hybrid DFT (HSE06) run on TiGe in Immm, orthorhombic finished: average volume per atom = 16 A^3/atom
DFT-PBEsol run on Ta3MoSi2C2 in P3m1, on the lattice of Ta3MoGa2C2 finished: ρ(300 K) = 42 μΩ-cm
hybrid DFT (HSE06) run on Na3Sr3P2Sb in P-62m, hexagonal (remark: doubtful: it includes the strain energy of another functional's geometry) finished: formation energy from the elements = -0.9 eV/atom
hybrid DFT (HSE06) run on CrB-type NbB in Cmcm, orthorhombic finished: average volume per atom = 11 A^3/atom; vs measured: volume = 11.39 Å³/atom (diffraction)
DD-RSH-CAM+SOC run on SnSi3O8 in Immm finished: theoretical direct gap E_g,dir = 7.664 eV
DFT (LDA) run on marcasite-type RuN2, under uniaxial strain of +4.5% in the [001] direction finished: strain energy = 20.31 meV atom⁻¹, stress along the uniaxial loading direction (positive for tension) = 17.02 GPa
DFT (r2SCAN) run on Ag2CdS4 in I41/a finished: average volume per atom = 20 A^3/atom
N12 run on Li2AlRhO4 in P2/m (remark: without LO-TO splitting) finished: ω_max(Γ) = 625 1/cm
MACE-MPA-0 (machine-learned potential) run on ordered BaAcO2I0.5Br0.5 in Amm2, orthorhombic finished: average volume per atom = 27 A^3/atom
rVV10 run on Rh5Zn in P4/mmm, +0.8% biaxial strain in the (001) plane finished: D(E) averaged from about 0.2 eV below to about 0.2 eV above E_F = 1.417 states/eV per atom, strain energy = 1.630 meV atom⁻¹, average in-plane normal stress (+ tensile, − compressive) = 2.141 GPa
DFT-PBEsol run on LaInSb2Te6 in Imm2, orthorhombic finished: min. optical phonon freq. at Γ (imag. as negative) = -36.58 1/cm
DFT-PBEsol run on Pt6AuAs in Fm-3m, cubic finished: bulk modulus B = 243 GPa